HSE06 gives K2AgP (space group Cmcm, orthorhombic) a calculated band gap of 1.82 eV.

HSE06 gives Hf2N2Te (space group P-3m1) a calculated band gap of 0.00 eV.

When Li2PtO3 (C2/m) is measured, the band gap is 2.3 eV (UV-visible reflectance). HSE06 gives lithium platinate (Li2PtO3) (space group C2/m, monoclinic) a calculated band gap of 3.78 eV.

PBE predicts that Li5AlS4 (space group I-42m, tetragonal) has a calculated band gap of 3.28 eV.

HSE06 predicts that K2AgTaSe4 (space group Fddd, orthorhombic) has a calculated band gap of 2.85 eV.

HSE06 predicts that Li2HgSc2Te5 (space group P3m1) has a calculated band gap of 0.81 eV.

HSE06 predicts that BaMgSi (space group I4_1md, tetragonal) has a calculated band gap of 0.23 eV.

vdW-DF-cx predicts that CsRbO (space group C2/m) has a calculated band gap of 0.91 eV.

r2SCAN+rVV10 predicts that Ba2CuO2I2 (space group P2_1/m, monoclinic) has a calculated band gap of 1.20 eV.

r2SCAN+rVV10 predicts that CsAuO (space group I4/mmm, tetragonal) has a calculated band gap of 1.55 eV.

PBE gives KBaIrP2 (space group Cmcm, orthorhombic) a calculated band gap of 0.00 eV.

When CuGaSe2 (I-42d) is measured, the band gap is 1.66 eV (bulk sample grown by CVD). HSE06 predicts that chalcopyrite CuGaSe2 (space group I-42d) has a calculated band gap of 1.35 eV.

Experimentally, BaBiBS4 (C2/m) has a band gap of 2.34 eV (experimental value quoted from Geng et al.). HSE06 predicts that BaBiBS4 (space group P2_1/m, monoclinic) has a calculated band gap of 2.29 eV.

r2SCAN predicts that Tm5CuTl2 (space group I4/mcm) (remark: 4f levels left out) has a calculated band gap of 0.00 eV.

r2SCAN predicts that ThFeCoAs2 (space group P4/nmm, tetragonal) has a calculated band gap of 0.00 eV.

r2SCAN gives LiH5TeO6 (space group P1, triclinic) a calculated band gap of 3.78 eV.

r2SCAN predicts that CsBaGa2Sn2 (space group P6_3/mmc, hexagonal) has a calculated band gap of 0.00 eV.

PBE predicts that Li2MgHfO4 (space group I-4m2, tetragonal) has a calculated band gap of 3.64 eV.

PBE predicts that CsFe2Zn2As3 (space group P4mm, tetragonal) has a calculated band gap of 0.00 eV.

r2SCAN gives Sr2CrTcO6 (space group P4/mmm, tetragonal) a calculated band gap of 0.00 eV.

HSE06 gives Cs4I3Cl (space group P4/mmm, tetragonal) a calculated band gap of 4.83 eV.

HSE06 predicts that La2Ti2Ge2O11 (space group C2/m) has a calculated band gap of 4.03 eV.

PBE predicts that Nb2Mn3Ir5 (space group P4/m, tetragonal) has a calculated band gap of 0.00 eV.

HSE06 predicts that TlVCl3 (space group P63/mmc) has a calculated band gap of 3.43 eV.